DFT results

| crystal | space group | system | experiment | theory | remark | result |
|---|---|---|---|---|---|---|
| hafnium tantalum niobium carbide (HfTaNbC₂) | Imm2, #44 | biaxially strained by -1% in the (001) plane | - | DFT-PBEsol | - | lowest zone-center optical phonon frequency (negative if imaginary) 128.6 cm⁻¹ |
| trichromium silicide | Pm-3n, #223 | biaxially strained by -3.6% in the (001) plane | - | DFT-HSE06 | - | lowest zone-center optical phonon frequency (negative if imaginary) 226.9 cm⁻¹ |
| indium gallium antimonide (In₅Ga₂Sb₇) | I-4m2, #119 | - | - | PET-OMAD-S (machine-learned potential) | - | lowest zone-center optical phonon frequency (negative if imaginary) 29.48 cm⁻¹ |
| indium titanium carbide (InTi₂C) | R3m, #160 | with the lattice vectors of MgTi₂C | - | DFT-PBEsol | - | lowest zone-center optical phonon frequency (negative if imaginary) 79.41 cm⁻¹ |
| Sc3VO4Cl4 | Fmm2 | - | - | rVV10 | - | lowest zone-center optical phonon frequency (negative if imaginary) 81.72 cm⁻¹ |
| scandium carbide (Sc₃C₂) | R-3c, #167 | - | - | PET-OMat-S (machine-learned potential) | - | lowest zone-center optical phonon frequency (negative if imaginary) 131.1 cm⁻¹ |
| 2H-WS2 | P63/mmc | +2% biaxial strain in the (0001) plane | unstrained WS2 (P63/mmc): thermal conductivity 53 W/(m K) (bilayer), thermal conductivity 124 W/(m K) (in the basal plane, 295 K), thermal conductivity 2.9 W/(m K) (along c, 295 K, frequency-domain thermoreflectance) | r2SCAN+D3(BJ) | - | lowest zone-center optical phonon frequency (negative if imaginary) 25.33 cm⁻¹; lattice thermal conductivity at 300 K, averaged over x, y and z 115.4 W/m-K; κ_L perpendicular to c at 300 K 171.3 W/m-K; c-axis lattice thermal conductivity at 300 K 3.503 W/m-K; direction-averaged lattice contribution to the thermal conductivity at 300 K with every element isotopically pure 157.8 W/m-K |
| Mg₃ZnSi₂O₈ | R-3m, #166 | - | - | DFT-PBEsol | - | lowest zone-center optical phonon frequency (negative if imaginary) 136.6 cm⁻¹; one-third of the trace of the high-frequency dielectric tensor 3.346; lattice thermal conductivity at 300 K, averaged over x, y and z 13.35 W/m-K; κ_L perpendicular to c at 300 K 12.76 W/m-K; c-axis lattice thermal conductivity at 300 K 14.55 W/m-K; direction-averaged lattice contribution to the thermal conductivity at 300 K with every element isotopically pure 13.67 W/m-K |
| zinc chromium fluoride (ZnCrF₆) | R-3, #148 | ε_[0001] = +2.4%, uniaxial | - | HISS | - | lowest zone-center optical phonon frequency (negative if imaginary) 93.47 cm⁻¹ |
| hexagonal perovskite Ba₅Ta₄O₁₅ | - | ε_[1-100] = -1.6%, uniaxial | - | PET-OMat-S (machine-learned potential) | - | lowest zone-center optical phonon frequency (negative if imaginary) 56.82 cm⁻¹ |
| In₄GaAsSb₄ | Imm2, #44 | - | - | PET-OMat-S (machine-learned potential) | - | lowest zone-center optical phonon frequency (negative if imaginary) 32.59 cm⁻¹; lattice thermal conductivity at 300 K, averaged over x, y and z 7.796 W/m-K; direction-averaged lattice contribution to the thermal conductivity at 300 K with every element isotopically pure 7.827 W/m-K |
| titanium molybdenum antimonide (Ti₅MoSb₂) | P-4m2, #115 | - | - | PET-OMat-S (machine-learned potential) | - | lowest zone-center optical phonon frequency (negative if imaginary) 97.62 cm⁻¹ |
| Cd₂Sn₂SSe₃ | P3m1, #156 | - | - | DFT-PBEsol | - | lowest zone-center optical phonon frequency (negative if imaginary) -26.91 cm⁻¹ |
| CoAu₅ intermetallic | Cmmm, #65 | - | - | DFT-PBEsol | not the ground state | lowest zone-center optical phonon frequency (negative if imaginary) 68.76 cm⁻¹ |
| CsRbSeF₆ | P3m1, #156 | - | - | DFT-HSE06 | - | lowest zone-center optical phonon frequency (negative if imaginary) 49.66 cm⁻¹ |
| AuCu5 | P-62m | - | - | DFT-r2SCAN | - | lowest zone-center optical phonon frequency (negative if imaginary) 92.45 cm⁻¹ |